Calculated properties

With GW (G₀W₀@PBE), we obtain for Al2AsP in R3m ((11-20) plane strained biaxially by +1.5%) a computed Eg of 1.91 eV. In the lab, BaFe2P2 (I4/mmm) shows a volume of 18.35 Å³/atom (diffraction). Calculations on BaFe2P2 in I4/mmm with GGA-PBE yield a volume per atom of 18.2 Å3/atom.